DFT results

## MnO (space group Cmc2₁, orthorhombic)
PBEsol results
remark: doubtful: it relaxed to a cell whose proportions differ from the given one's by over 8%
largest local spin magnetic moment μ_spin: 3.713 μ_B
experiment: MnO (Fm-3m): ordered moment 4.79 μB (for Mn)

## CaAlGa₃O₇ (space group P1, triclinic)
HSE06 results
wavenumber of the lowest-lying optical phonon at the Brillouin zone centre (negative if imaginary): 91.35 cm⁻¹

## ordered Ta₁.₅Nb₀.₅N (space group P3m1, trigonal)
PET-OMat-S (machine-learned potential) results
wavenumber of the lowest-lying optical phonon at the Brillouin zone centre (negative if imaginary): 47.21 cm⁻¹

## Au₄In₂Sn₃BiSb₂ (space group I4̄2m, tetragonal)
r²SCAN results
V/N: 25.8 A^3/atom

## RbScGeCl₆ (space group P312, trigonal), under biaxial strain of -2.25% in the (101̄0) plane
r²SCAN results
V/N: 30.9 A^3/atom

## RaSrMgMoO₆ (space group F4̄3m, cubic)
PBEsol results
remark: doubtful
harmonic mean of the directional hole effective masses: 1.637 m_e

## Cu₃Nb₂O₈ (space group P1̄, triclinic)
HSE06 results
remark: not the ground state
calculated bandgap energy: 2.92 eV
experiment: Cu3Nb2O8 (P-1): band gap 2.5 eV (film, 145 nm, 295 K, UV-vis absorption edge)

## CoRhSi4 (space group I422)
MS2 results
calculated bandgap energy: 0.00 eV

## Na₂In₃Cl₅ (space group C2/m, monoclinic)
r²SCAN results
density: 3.406 g cm⁻³
mean nearest-neighbour (NN) spacing: 2.861 Å
lattice constant b: 4.196 Å
cell angle beta (conventional cell): 120.4 °
mean bond length at the Cl site for 6-fold coordination: 3.048 Å

## Zr₃SSe₅ (space group P3m1, trigonal), under biaxial strain of +2% in the (0001) plane
r²SCAN+D3(BJ) results
V/N: 25.8 A^3/atom

## D019 YMg₃
r²SCAN results
bulk resistivity at room temperature: 31.2 μΩ·cm

## MgGaAl (space group I4mm, tetragonal)
r²SCAN results
V/N: 18.1 A^3/atom